Computed values

Q: What does PBE+U give for Li2MnV3O10 [Pm, No. 6]?
A: The magnetization M is 0.25 μB per atom.

Q: What does GGA-PBE give for Co4ZrC4 [P4_2/nmc, No. 137]?
A: The magnetization M is 0.00 μB per atom.

Task: estimate the SevenNet-l3i5 (machine-learned potential) result for Heusler Ni2MgSn.
Answer: mean atomic volume 14.6 Å³ per atom
When it is measured, the volume is 14.17 Å³/atom (diffraction).

Task: estimate the GGA-PBE result for Ge5Si3 [Cm, No. 8] ((001)-plane biaxial strain: -4.5%).
Answer: longest center-to-vertex distance in the Ge coordination polyhedron 2.468 Å and strain perpendicular to the (001) plane 2.802 %

Q: What does LDA give for HfWO5 [I4mm] (remark: doubtful: it includes the strain energy of another functional's geometry)?
A: The formation energy from the elements is -2.89 eV per atom.

Q: What does GGA-PBE give for Ti5Al2C3 MAX phase (uniaxial strain ∥ [0001]: +1%)?
A: The strain averaged over the two transverse directions is -0.155 %.

Q: What does GGA-PBE give for chalcopyrite CuGaSe2 [I-42d] (remark: doubtful: the gap is so narrow that the bands may be crossed or inverted)?
A: The calculated band gap is 0.04 eV.
In the lab, it shows a band gap of 1.7 eV (chalcopyrite, direct).

Task: estimate the GGA-PBEsol result for chalcopyrite-type ZnSnSb2 (at p = 4 GPa).
Answer: lowest ω_opt(Γ) (< 0 if imaginary) 26.79 cm^-1

Task: estimate the vdW-DF result for CdZn5SeTe5 [P3m1] (+0.8% biaxial strain in the (11-20) plane).
Answer: calculated band gap 0.61 eV

Task: estimate the r2SCAN+rVV10 result for TaSnSe3Te [P3m1, No. 156].
Answer: mean density of states in a window of roughly ±0.2 eV centred on EF 0.676 states/eV per atom

Task: estimate the GGA-PBE result for WTi3Si4 [Pmm2, No. 25] ((001)-plane biaxial strain: +0.5%).
Answer: mean atomic volume 15.0 Å³ per atom

Task: estimate the GGA-PBEsol result for W4TaN5 [I4/m, No. 87] (at p = 3 GPa).
Answer: mean atomic volume 10.3 Å³ per atom

Task: estimate the GGA-PBEsol result for HfGeSi2O8 [Imm2, No. 44] ((001)-plane biaxial strain: +1%).
Answer: orientationally averaged effective hole mass (harmonic average) 1.614 m₀, strain energy 2.142 meV per atom and direction-averaged in-plane stress σip (positive for tension) 3.818 GPa

Q: What does GGA-PBE give for cubic PbZrO3 [Pm-3m, No. 221]?
A: The Poisson's ratio νH in the Hill approximation is 0.286, the vL (polycrystal) is 5.764 km/s, the transverse wave speed cT in a polycrystalline solid is 3.154 km/s and the elastic Debye temperature θD is 427.9 K.

Q: What does GGA-PBEsol give for In3GaAs4 [P-43m, No. 215]?
A: The formation energy from the elements is -0.22 eV per atom.

Q: What does PBE+U give for Na4Cr3CoO8 [P2/m, No. 10]?
A: The a-axis lattice constant is 5.202 Å, the b is 5.998 Å, the c lattice constant is 5.634 Å and the β (conventional cell) is 107.9 °.